Calculated properties

GGA-PBE run on antifluorite K2Se finished: V/N = 38.7 Å^3/atom [measured: volume 37.69 Å³/atom (diffraction)]